1. Ta2Se5 (Cmmm): HSE06 ΔHf -0.43 eV/atom
2. PtAgCu2 (Fm-3m): PBEsol ΔHf -0.04 eV/atom
3. GeSbTe3 (P21/m): rVV10 ΔHf -0.06 eV/atom
4. Ag2Al2SSe3 (C2): HSE06 ΔHf -0.80 eV/atom
5. LiSrAs (P63/mmc): r²SCAN ΔHf -1.22 eV/atom
6. Cs2KZrOCl5 (I4mm): r²SCAN+rVV10 ΔHf -2.47 eV/atom
7. Ta2MoN3 (R32): PBEsol ΔHf -1.06 eV/atom
8. Ni4ZnAl3 (P4/mmm): r²SCAN ΔHf -0.57 eV/atom
9. Rh2SbAsSe2 (P21): PBEsol ΔHf -0.58 eV/atom
10. YMoO4 (C2/c): LDA (remark: doubtful: it includes the strain energy of another functional's geometry) ΔHf -3.06 eV/atom
11. Sc2AsPO6 (R3m): RPA@r²SCAN ΔHf -2.66 eV/atom
12. FeNiAl2 (P4/mmm): r²SCAN ΔHf -0.43 eV/atom; vs expt.: AlFe0.5Ni0.5 (alloy, Pm-3m): formation enthalpy -89 kJ/mol (high-temperature direct synthesis calorimetry)
13. ZnHg3Te4 (R3m): LDA (remark: doubtful: it includes the strain energy of another functional's geometry) ΔHf -0.17 eV/atom
14. Mg2ZnC3N6 (C2/m): PET-OMat-S (machine-learned potential) ΔHf -0.50 eV/atom
15. Ti2TaNbC4 (Pmm2): LDA ΔHf -0.83 eV/atom
16. Cu2HgSiSeTe3 (Cm): HSE06 ΔHf -0.28 eV/atom
17. Ti2Al5Ag (Amm2): PBEsol ΔHf -0.31 eV/atom
18. Cu2SnSiS4 (I-42m): rMS-RPBEl (remark: doubtful: it includes the strain energy of another functional's geometry) ΔHf -0.27 eV/atom
19. BeZn3S3Te (P3m1): HSE06 ΔHf -0.80 eV/atom
20. HfSn3S8 (P2): PET-OMAD-S (machine-learned potential) ΔHf -0.57 eV/atom
21. Pt2CuZn5 (I4/mmm): r²SCAN+rVV10 ΔHf -0.38 eV/atom
22. InGa2AlSb4 (R3m): SCAN ΔHf -0.15 eV/atom
23. BaWO4 (I41/amd): LDA ΔHf -2.92 eV/atom; vs expt.: BaWO4 (I41/a): formation enthalpy -402 kcal/mol, or -2.91 eV/atom (298 K)
24. Ca2SeH2 (I4/mmm): r²SCAN ΔHf -1.28 eV/atom
25. ScBiO4 (C2/c): LDA (remark: doubtful: it includes the strain energy of another functional's geometry) ΔHf -2.11 eV/atom
26. Ti3Pt3Sn2Si (P3m1): MS2 (remark: doubtful: it includes the strain energy of another functional's geometry) ΔHf -0.86 eV/atom
27. Fe2Rh (Fd-3m): PET-OMat-S (machine-learned potential) ΔHf 0.04 eV/atom
28. LuLi5F8 (I-4m2): HSE06 ΔHf -3.35 eV/atom
29. MgIrNi2C (P4/mmm): r²SCAN ΔHf -0.15 eV/atom
30. Hf2Ti2Al3 (P6/mmm): PBEsol ΔHf -0.42 eV/atom
31. Hg2Mg4SeTe5 (P3m1): MACE-MPA-0 (machine-learned potential) ΔHf -0.68 eV/atom
32. CdMg3ZnS2Te3 (Cm): r²SCAN ΔHf -0.99 eV/atom